Simulation summary

Compound  Symmetry  Case  observed  Theory  Remark  Result
zinc blende CuBr  -  -  band gap 3.08 eV (cubic (Td), single crystal, direct)  PBE0  -  calculated minimum direct band gap 2.098 eV
HgCdSe₂  No. 160  -  -  PET-OMAD-S (machine-learned potential)  without LO-TO splitting  ω_max(Γ) 180 cm^-1
zinc-blende AlP  F-43m  +2% uniaxial strain along [111]  unstrained AlP (zincblende, F-43m): electron mobility 80 cm²/(V s) (300 K, intrinsic)  PBEsol on HSE06 bands+SOC  -  direction-averaged μe at 300 K 479.0 cm2/V·s; μn (∥ stress, 300 K) 550.5 cm2/V·s; mean electron mobility transverse to the applied stress at 300 K 443.2 cm2/V·s; Tr(μh)/3 at T = 300 K 131.7 cm2/V·s; hole mobility along the stress direction at 300 K 48.53 cm2/V·s; average μh normal to the stress axis at 300 K 173.2 cm2/V·s
HgMgSe₂  No. 160  -  -  LDA  -  volume 26.9 Å³ per atom
Ta₂Si  No. 164  -  Ta2Si (I4/mcm): resistivity 124 μΩ cm (293 K)  r2SCAN  -  ρ(300 K) 22.1 μΩ-cm
AlPO₄  No. 82  under 8 GPa  AlPO4 (phase not stated) at ambient pressure: optical gap 8.1 eV  HSE06@PBE  -  calculated electronic band gap 8.19 eV
rock salt TaC  -  under biaxial strain of +0.8% in the (001) plane  -  LDA  -  bulk resistivity × MFP, basal plane 6.929 10⁻¹⁶ Ω m²; ρ0 × λ (∥ c) 6.980 10⁻¹⁶ Ω m²; ΔE vs. the undeformed cell 3.546 meV atom⁻¹; average in-plane stress (tensile positive) 6.613 GPa
scheelite-type NaO4I  I41/a  -  -  PBEsol  -  polycrystalline shear modulus in the Voigt-Reuss-Hill approximation 15.70 GPa; modulus of elasticity (Hill average) 40.23 GPa; elastic stiffness coefficient c11 56.29 GPa; elastic stiffness coefficient c12 19.02 GPa; elastic stiffness coefficient c13 18.94 GPa
ZrPtGe  No. 216  -  -  LDA  without LO-TO splitting  ω_max(Γ) 218 cm^-1
GeSi₃  No. 156  -  Si0.75Ge0.25 (alloy, amorphous): thermal conductivity 0.76 W/(m K) (298 K, sputtered film, out-of-plane), thermal conductivity 0.76 W/(m K) (298 K, cross-plane, sputtered film), thermal conductivity 0.76 W/(m K) (film, differential 3-omega)  PET-OMat-S (machine-learned potential)  -  direction-averaged lattice contribution to the thermal conductivity at 300 K 64.66 W/mK; κL perpendicular to c at 300 K 71.72 W/mK; c-axis lattice thermal conductivity at 300 K 50.56 W/mK; isotropic average of the lattice thermal conductivity tensor at 300 K in the absence of isotopic disorder 72.60 W/mK
SiGe  No. 164  under biaxial strain of +1% in the (0001) plane  -  PBEsol  -  elastic Debye temperature θD 433.0 K
AlCu  No. 123  -  -  LDA  -  electronic density of states near the Fermi level (within about 0.4 eV) 0.289 states/eV per atom
B1 ScSb  -  under 3 GPa  ScSb (Fm-3m): bulk modulus 58 GPa (powder, synchrotron X-ray diffraction under pressure)  PET-OMAD-S (machine-learned potential)  -  bulk modulus B 83 GPa
zinc blende ZnO  -  -  band gap 3.27 eV (zinc blende)  PBE  -  calculated minimum direct band gap 0.692 eV
B₄PN₃  No. 215  -  -  LDA  -  volume 7.1 Å³ per atom
TiSiC₂  No. 115  under biaxial strain of -3% in the (110) plane  -  PBEsol  doubtful: the gap is so narrow that the bands may be crossed or inverted  calculated electronic band gap 0.12 eV